Simulation summary

Task: estimate the HSE06@PBE result for a 2D form of MgH2O2.
Answer: ionization potential (IP) 5.91 eV

Q: What does PBEsol give for the (010) face of Hg2ZnTe3 [Imm2, #44] (13.8-Å-thick slab)?
A: The ionization potential (IP) is 4.96 eV.

Q: What does PBE+D3(BJ) give for a 2D form of γ-InSe (1-layer)?
A: The ionization potential (IP) is 6.00 eV.

Q: What does LDA give for the (010) face of AlB2N3 [Cm, #8] (4.0-Å-thick slab)?
A: The ionization potential (IP) is 5.48 eV.

Task: estimate the r2SCAN result for the (100) face of RbO [Immm, #71] (6.2-Å-thick slab).
Answer: ionization potential (IP) 2.12 eV

Q: What does PBE give for the (11-20) face of Ge3C [P3m1, #156] (7.1-Å-thick slab)?
A: The ionization potential (IP) is 4.27 eV.

Task: estimate the r2SCAN result for the (100) face of ordered In0.6Ga0.4As [Imm2, #44] (6.3-Å-thick slab).
Answer: ionization potential (IP) 5.21 eV

Task: estimate the HSE06@PBE result for the (10-10) face of wurtzite SiC (16.1 Å film with H-terminated surfaces).
Answer: ionization potential (IP) 5.49 eV

Task: estimate the PBE result for a 2D form of ScSbSTe2 [Cm, #8] (1-layer) (remark: doubtful).
Answer: ionization potential (IP) 4.91 eV

Q: What does HSE06@PBE give for a 2D form of YCl3 [C2/m, #12] (2 ML)?
A: The ionization potential (IP) is 9.26 eV.

Q: What does rev-vdW-DF2 give for a 2D form of CrPS4 [C2/m, #12] (1-layer)?
A: The ionization potential (IP) is 5.86 eV.

Q: What does LDA give for the (001) face of monoclinic ZrO2 [P2_1/c, #14] (8.0-Å-thick slab) (remark: doubtful: the cells may differ in a second way, such as a distortion that only some of them made, so their differences needn't come from the stated change)?
A: The ionization potential (IP) is 7.52 eV.

Q: What does r2SCAN give for a sheet of Si2Ge2H (with F for the outermost H)?
A: The ionization potential (IP) is 7.42 eV.

Q: What does PBEsol give for the (11-20) face of α-LiAlO2 [R-3m, #166] (7.0-Å-thick slab)?
A: The ionization potential (IP) is 5.66 eV.

Q: What does vdW-DF2 give for the (010) face of TaVO5 [P2_1/m, #11] (7.5-Å-thick slab)?
A: The ionization potential (IP) is 6.84 eV.

Q: What does PBEsol+D3(BJ) give for the (100) face of Ga3Al2P2As3 [Imm2, #44] (8.0-Å-thick slab)?
A: The ionization potential (IP) is 5.32 eV.

Q: What does LDA give for a 2D form of Bi3AsSe6 [Cm, #8] (1-layer) (remark: doubtful)?
A: The ionization potential (IP) is 5.71 eV.

Q: What does RPBE+D3 give for the (010) face of Sb2SeTe2 [Cm, #8] (4.2-Å-thick slab)?
A: The ionization potential (IP) is 4.61 eV.

Q: What does PBE+D3(BJ) give for a 2D form of WSSe [P-3m1, #164] (3 ML) (remark: doubtful)?
A: The ionization potential (IP) is 5.04 eV.

Q: What does PBE+D3(BJ) give for a 2D form of Sn3SSe5 [R3, #146] (1-layer) (remark: doubtful)?
A: The ionization potential (IP) is 6.01 eV.

Q: What does PBE+D4 give for a 2D form of GaS [R-3m, #166] (1-layer)?
A: The ionization potential (IP) is 6.26 eV.
In the lab, GaS (P63/mmc) shows an ionisation energy of 6.5 eV (ultraviolet photoemission in ultrahigh vacuum).

Task: estimate the rev-vdW-DF2 result for a 2D form of SnSb2Te4 [R-3m, #166] (2 ML).
Answer: ionization potential (IP) 4.87 eV

Q: What does LDA give for the (100) face of B3As2Sb [Imm2, #44] (6.9-Å-thick slab)?
A: The ionization potential (IP) is 5.34 eV.

Q: What does SCAN give for the (010) surface of CdV2O6 [C2/m] (3.6 Å film)?
A: The ionization potential (IP) is 7.63 eV.